YGe2 in #191 was studied in GGA-PBEsol, where its formation energy equals -0.6 eV atom⁻¹.
Within HSE, MnRu2In3 in #123 (remark: doubtful: it includes the strain energy of another functional's geometry) is found to have a formation energy of 0.0 eV atom⁻¹.
TaRu4Au in #216 was studied in MACE-MPA-0 (machine-learned potential), where its formation energy equals 0.2 eV atom⁻¹.
Within r²SCAN, Pt5Si in #189 (remark: doubtful: it includes the strain energy of another functional's geometry) is found to have a formation energy of -0.1 eV atom⁻¹.
Within PET-OMat-S (machine-learned potential), SiSn in P3m1 is found to have a formation energy of 0.2 eV atom⁻¹.
Ru2Ir2Co in #160 was studied in MACE-MPA-0 (machine-learned potential), where its formation energy equals 0.1 eV atom⁻¹.
Sc6TeO4 in #12 was studied in GGA-PBEsol, where its formation energy equals -2.2 eV atom⁻¹.
Within MACE-MPA-0 (machine-learned potential), Y3Fe3Sn in #63 is found to have a formation energy of -0.2 eV atom⁻¹.
Ga2Ti2O7 in #12 was studied in r²SCAN, where its formation energy equals -2.7 eV atom⁻¹.
BaPdGa in P21/c was studied in r2SCAN+SOC (remark: doubtful: it includes the strain energy of another functional's geometry), where its formation energy equals -0.7 eV atom⁻¹.
Within HSE, Hg2SnS2Te in #156 (remark: doubtful: it includes the strain energy of another functional's geometry) is found to have a formation energy of -0.1 eV atom⁻¹.
YHgSTe in #166 was studied in r2SCAN+rVV10, where its formation energy equals -1.2 eV atom⁻¹.
RuIr3O8 in #71 was studied in r²SCAN, where its formation energy equals -1.0 eV atom⁻¹.
C8H6N2O2Se4 in #2 was studied in PBEsol+D3(BJ) (remark: doubtful: it includes the strain energy of another functional's geometry), where its formation energy equals -0.1 eV atom⁻¹.
β-mercury sulfide was studied in r²SCAN, where its formation energy equals -0.2 eV atom⁻¹. In experiments on it, the formation enthalpy is -46.7 kJ/mol (298.15 K, critically selected value).
Within MS1, Ba2Pd4Sn3Bi in #115 is found to have a formation energy of -0.8 eV atom⁻¹.
V4Si2CN in #164 was studied in MACE-MPA-0 (machine-learned potential), where its formation energy equals -0.6 eV atom⁻¹.
Within r²SCAN, TiMnFe4 in #216 (remark: doubtful) is found to have a formation energy of -0.1 eV atom⁻¹.
Within HSE, MgTaPd2 in Cmmm (remark: doubtful: it includes the strain energy of another functional's geometry) is found to have a formation energy of -0.5 eV atom⁻¹.
M'-yttrium tantalate was studied in GGA-PBEsol, where its formation energy equals -3.4 eV atom⁻¹. When it is measured, the formation enthalpy is -2067 kJ/mol (M' monoclinic, powder, 298 K, oxide melt solution calorimetry with literature oxide enthalpies).
Hg3Zn2Te5 in Cm was studied in r²SCAN (remark: doubtful: it includes the strain energy of another functional's geometry), where its formation energy equals -0.3 eV atom⁻¹.
Within SCAN+rVV10, Ir2BC3 in #42 (remark: doubtful: it includes the strain energy of another functional's geometry) is found to have a formation energy of 0.3 eV atom⁻¹.
Within GGA-PBEsol, Ba4Hf3Se10 in #139 is found to have a formation energy of -1.7 eV atom⁻¹.
Cd4SSe2Te in I-42m was studied in PBEsol+D3(BJ) (remark: doubtful: it includes the strain energy of another functional's geometry), where its formation energy equals -0.5 eV atom⁻¹.